Computed values

PBEsol predicts that rhombohedral ordered Mg$_{0.2}$Zn$_{0.8}$S$_{0.2}$Se$_{0.8}$ (#160) (ε$_{biax}$ = +1.5% in the (10$\bar{1}$0) plane) has an electron effective mass m* of 0.12 mₑ.

RPA@r²SCAN gives trigonal Ag$_{3}$Ga$_{2}$ (#164) a formation energy per atom of 0.09 eV atom⁻¹.

r²SCAN+rVV10 predicts that monoclinic ordered Hf$_{0.5}$Zr$_{0.5}$VSeTe$_{3}$ (#6) (remark: doubtful: it includes the strain energy of another functional's geometry) has a formation energy per atom of -0.81 eV atom⁻¹.

As measured, CuO (C2/c) has a volume of 10.13 Å³/atom (diffraction). SevenNet-0 (machine-learned potential) predicts that tetragonal CuO (#131) has a V/N of 11.1 Å3/atom.